Simulation summary

With LDA, we obtain for normal spinel cobalt gallate (remark: not the ground state) a largest atomic spin magnetic moment of 2.491 Bohr magnetons.
With PBEsol, we obtain for 4H-germanium carbide (space group P63mc) (starting from P63mc structure 2) a polycrystalline P-wave velocity of 8.112 km s⁻¹, a transverse sound velocity v_t of the polycrystalline aggregate of 5.079 km s⁻¹ and a Debye characteristic temperature from elastic data of 729.9 K.
Calculations on La2GaYO6 (space group R-3) with MACE-MPA-0 (machine-learned potential) (remark: without LO-TO splitting) yield a highest phonon wavenumber at q = 0 (without LO–TO splitting) of 623 cm^-1.
Calculations on HfTi2VO8 (space group Pm) (+2.4% uniaxial strain along [100]) with r²SCAN yield an average transverse strain of -0.826 %.
With PBEsol, we obtain for ordered Si0.125Ge0.875 (space group P3m1) an E_f of 0.02 eV atom⁻¹.
With PET-OMat-S (machine-learned potential), we obtain for cinnabar-type cadmium telluride (space group P3121) a Debye characteristic temperature from elastic data of 162.9 K. As measured, CdTe (sphalerite, F-43m) has a Debye temperature of 163 K (0 K).
Calculations on trigonal GST with HSE06@PBE yield a calculated minimum vertical band gap of 0.625 eV. Measurements on it find an optical gap of 0.5 eV (hexagonal).
Calculations on YAlO3 (yttrium orthoaluminate) (space group I4/mcm) with LAK yield an electron effective mass of 0.64 mₑ.
Calculations on a two-dimensional crystal of Bi2InSbSe6 with PBE+D4 yield an E_f of -0.32 eV atom⁻¹.
Calculations on Mo6SbTe8 (space group R-3) with PBEsol yield a theoretical density of 7.932 g/cm³, a ⟨d_NN⟩ of 2.716 Å, an a-axis lattice constant of 10.01 Å, a c-axis length of 12.44 Å and an average nearest-neighbor distance at the 4-coordinate Te site of 2.784 Å.
With PBE, we obtain for NaLaZr2O6 (space group I-42m) (biaxial ε_∥ = +1.5%, (001) plane) a strain perpendicular to the (001) plane of -0.860 %.
With PBE+D3(BJ), we obtain for Ta2SiS2 (space group R-3m) (-0.5% biaxial strain in the (0001) plane) an a-axis lattice constant of 3.486 Å, a c-axis length of 25.77 Å, a theoretical density of 8.342 g/cm³, a ⟨d_NN⟩ of 2.496 Å, a min. Ta–1NN distance of 2.490 Å and a maximum first-shell bond length around tantalum of 2.507 Å.
Calculations on LiLa2ZnIn2 (space group P-6m2) with PET-OMat-S (machine-learned potential) yield an E_f of -0.40 eV atom⁻¹.
With PBE, we obtain for CaMgAsI (space group Pmm2) a K_0 of 24 GPa.
With r²SCAN, we obtain for ThPt2Si2 (space group I4/mmm) (biaxial ε_∥ = -3.6%, (100) plane) a calculated electronic band gap of 0.00 eV.
With PBEsol, we obtain for KYSn2O6 (space group Amm2) a volume per atom of 13.2 Å^3/atom.
With HSE06@PBE, we obtain for CsPbIClBr (space group Pmmm) (shear strain of +3% between the [010] and [100] directions) a calculated minimum vertical band gap of 1.905 eV.
Calculations on a two-dimensional crystal of In4TeSe2S with r²SCAN yield a calculated electronic band gap of 2.02 eV.
Calculations on a two-dimensional crystal of HSnPSe3 with LAK yield a VBM depth below vacuum of 5.43 eV.
With r²SCAN, we obtain for a two-dimensional crystal of ordered Hf0.75Zr0.25Se2 a direction-averaged hole mass m_h (harmonic mean) of 0.200 mₑ.
With r²SCAN, we obtain for FeCr2Se4 (space group Fd-3m) a volume per atom of 20.7 Å^3/atom.
Calculations on Li2YBiS4 (space group C2/m) with vdW-DF yield an E_f of -1.50 eV atom⁻¹.
Calculations on Pb2HfTiO6 (space group I4mm) (at 5 GPa) with HSE03 yield a calculated minimum vertical band gap of 3.546 eV.
With MACE-MPA-0 (machine-learned potential), we obtain for ZrSi3O8 (space group P2/m) an E_f of -2.83 eV atom⁻¹.
With LDA, we obtain for spinel Y2CdSe4 (space group Fd-3m) a calculated electronic band gap of 0.36 eV.
Calculations on GaIn2BN4 (space group Pm) with RPBE yield a calculated minimum vertical band gap of 0.477 eV.
With LDA, we obtain for ordered Sb2Se1.5Te1.5 (space group C2/m) (at a pressure of 3 GPa) a volume per atom of 27.3 Å^3/atom.
With r²SCAN, we obtain for Ba2SrTi3O9 (space group Cmmm) (-1.2% uniaxial strain along [100]) (remark: doubtful) a direction-averaged hole mass m_h (harmonic mean) of 1.177 mₑ.
Calculations on tetragonal lead titanate (space group P4mm) (+2.4% equibiaxial strain in (100), other strain components zero) with PBE yield an energy difference ΔE with respect to the unstrained lattice of 6.341 meV/atom and a half-trace of the in-plane stress tensor (compression negative) of 3.173 GPa.
Calculations on Cu3Al5 (space group Pm) (uniaxially strained by -1% along [100]) with MACE-MPA-0 (machine-learned potential) yield an energy difference ΔE with respect to the unstrained lattice of 0.367 meV/atom and a uniaxial stress σ (positive in tension) of -0.850 GPa.
Calculations on Hg (mercury) (space group P6/mmm) (uniaxially strained by -0.8% along [0001]) with PBE+D3 yield a volume per atom of 28.3 Å^3/atom. When unstrained Hg (P21/c) is measured, the volume is 45.13 Å³/atom (diffraction).
Calculations on ZnO (space group F-43m) with CHGNet 0.3.0 (machine-learned potential) (remark: without LO-TO splitting) yield a highest phonon wavenumber at q = 0 (without LO–TO splitting) of 336 cm^-1. In experiments on ZnO (P63mc), the highest zone-centre phonon is 551.7 cm⁻¹ (single crystal, 10 K, inelastic neutron scattering).